Simulation summary

## rock salt zirconium nitride (Fm-3m, no. 225)
GGA-PBEsol results
N(E) within ~0.4 eV of E_F: 0.321 states/eV per atom
direction-averaged ω_p: 8.924 eV
directionally averaged resistivity–mean free path product: 6.580 10⁻¹⁶ Ω m²
measured: ZrN (Fm-3m): plasma energy 8.08 eV (film, Drude-Lorentz fit to a published dielectric function)